## CsCl-type LuPd (Pm-3m, cubic)
BEEF-vdW results
lattice constant a: 3.469 Å
measured: a = 3.415 Å (diffraction)

## tantalum(IV) chloride (C2/m, monoclinic)
revTPSS results
lattice constant a: 14.658 Å
b-axis length: 6.767 Å
lattice constant c: 9.446 Å
lattice angle β: 129.99 deg
measured: a = 11.898, b = 6.775, c = 8.145 Å (diffraction cell quoted from ICSD 402406, on the paper's own axes)

## δ-caesium lead triiodide (Pnma, orthorhombic)
DFT-PBE results
average volume per atom: 48.5 Å³/atom
measured: volume = 47.46 Å³/atom (295 K, diffraction)

## paraelectric antimony sulphoiodide
rVV10 results
K$_0$: 22 GPa

## niobium(V) bromide (P-1, triclinic)
LAK results
lattice constant a: 6.600 Å
b-axis length: 7.178 Å
lattice constant c: 9.789 Å
angle between the b and c axes: 108.64 deg
lattice angle β: 90.94 deg
interaxial angle gamma: 116.29 deg

## perovskite potassium zinc trifluoride (Pm-3m, cubic)
PBE+D3 results
average volume per atom: 13.7 Å³/atom
measured: volume = 13.29 Å³/atom (diffraction)

## inverse spinel diiron nickel tetraoxide (Imma, orthorhombic)
revPBE+D3 results
remark: D3 may have made this false
modulus of elasticity in shear (isotropic): 59.5 GPa
isotropic Young's modulus: 161 GPa
polycrystalline Poisson's ratio ν: 0.353
measured: NiFe2O4 (Fd-3m): Young's modulus = 180 GPa, Poisson's ratio = 0.327 (polycrystal, 298 K); NiFe2O4 (trevorite, Fd-3m): shear modulus = 71.3 GPa (ultrasonic)

## HfAu$_2$ (I4/mmm, tetragonal)
PBE0 results
average volume per atom: 18.4 Å³/atom

## kesterite-type CZGeS, at the r²SCAN equilibrium geometry
B3LYP results
theoretical energy band gap: 2.16 eV
measured: band gap = 2.11 eV (10 K, optical transmission)

## dicadmium stannate (Pbam, orthorhombic)
HSE06+D3 results
theoretical smallest valence-to-conduction band separation at the same k-point: 2.23 eV

## weissbergite (thallium antimony disulfide)
revPBE results
theoretical energy band gap: 2.01 eV
measured: band gap = 1.54 eV (300 K, indirect, electroabsorption)

## zinc-blende boron monophosphide (F-43m, cubic)
PBE0 results
modulus of elasticity in shear (isotropic): 176 GPa
isotropic Young's modulus: 395 GPa
polycrystalline Poisson's ratio ν: 0.123
elastic tensor component C$_{11}$: 368 GPa
elastic tensor component C$_{12}$: 78.5 GPa
elastic tensor component C$_{13}$: 78.5 GPa
measured: shear modulus = 136 GPa, Young's modulus = 324 GPa, Poisson's ratio = 0.19, C11 = 315 GPa (zincblende), C12 = 83 GPa (single crystal, picosecond interferometry at room temperature)

## triuranium silicide (I4/mcm, tetragonal)
DFT-r2SCAN results
binding energy per atom relative to free atoms: 5.52 eV per atom

## Ni$_2$ZrSn (Fm-3m, cubic)
rVV10 results
lattice constant a: 6.351 Å
measured: a = 6.27 Å (MnCu2Al type (Heusler), X-ray powder diffraction)

## rock-salt cobaltous oxide
r2SCAN+D3 results
remark: D3 may have made this false; in its own antiferromagnetic order
total magnetic moment per atom: 0.00 Bohr magnetons per atom

## half-Heusler lithium zinc nitride
DFT-HSE06 results
theoretical energy band gap: 1.89 eV
measured: band gap = 1.91 eV (at an unstated temperature)

## α-elemental gadolinium
optB88-vdW results
K$_0$: 37 GPa
measured: bulk modulus = 38.3 GPa (298 K, isothermal)

## chalcopyrite copper gallium ditelluride
vdW-DF3-opt2 results
modulus of elasticity in shear (isotropic): 24.2 GPa
isotropic Young's modulus: 62.6 GPa
polycrystalline Poisson's ratio ν: 0.296
elastic tensor component C$_{11}$: 71.7 GPa
elastic tensor component C$_{12}$: 41.1 GPa
elastic tensor component C$_{13}$: 40.6 GPa
measured: Young's modulus = 60.4 GPa (chalcopyrite, ultrasound)

## C15 HfZn$_2$ (Fd-3m, cubic)
vdW-DF-cx results
spin magnetic moment μ$_S$ on the hafnium atom: 0.35 μ_B

## CsLaP4O12 (P21)
BLYP results
lattice constant a: 7.397 Å
b-axis length: 9.513 Å
lattice constant c: 9.060 Å
lattice angle β: 99.46 deg

## inverse spinel cupric ferrite (Imma, orthorhombic)
r2SCANh results
ΔH$_f$: -1.52 eV per atom
measured: CuFe2O4 (α): formation enthalpy = -967.97 kJ/mol (298 K)

## bismuthyl iodate (Pca2$_1$, orthorhombic)
r2SCAN0 results
ΔH$_f$: -0.67 eV per atom

## sanmartinite (zinc tungsten oxide)
vdW-DF-cx results
ΔH$_f$: -2.02 eV per atom
measured: formation enthalpy = -293 kcal/mol (298 K)

## barium manganese tetrafluoride (Cmc2$_1$, orthorhombic)
BEEF-vdW results
spin magnetic moment μ$_S$ on the manganese atom: 4.19 μ_B
measured: ordered moment = 4.8 μB (for Mn, neutron diffraction)

## EuZnGeS$_4$ (Fddd, orthorhombic)
PBE0 results
total magnetic moment per atom: 0.50 Bohr magnetons per atom

## OsO4 (C2/c)
r2SCAN+D4 results
lattice constant a: 9.277 Å
b-axis length: 4.398 Å
lattice constant c: 8.441 Å
lattice angle β: 116.56 deg

## CoPS3 (C2/m)
BLYP results
remark: it relaxed far from the starting structure
lattice constant a: 5.916 Å
b-axis length: 10.245 Å
lattice constant c: 13.080 Å
lattice angle β: 100.82 deg
measured: a = 5.897, b = 10.216, c = 6.664 Å (monoclinic layered, single crystal, 250 K, single-crystal neutron diffraction, on the paper's own axes)

## cubic BaZrO3 (Pm-3m), on the r2SCAN structure
PBEsol-1/2 results
theoretical smallest valence-to-conduction band separation at the same k-point: 5.68 eV
measured: smallest direct gap = 4.86 eV (cubic perovskite, UV-visible transmittance)

## gadolinium gallium garnet (GGG)
rVV10 results
ΔH$_f$: -2.67 eV per atom

## Bi$_3$O$_4$Cl (C2/c, monoclinic)
rVV10 results
ΔH$_f$: -1.42 eV per atom

## calcite (calcium carbonate)
BEEF-vdW, Reuss's bound, as under hydrostatic pressure results
K$_0$: 68 GPa
measured: bulk modulus = 67 GPa (powder, synchrotron X-ray diffraction to 1.75 GPa)

## BaGa2Si2O8 (C2/c)
r2SCAN0 results
average volume per atom: 14.6 Å³/atom
measured: volume = 14.66 Å³/atom (diffraction)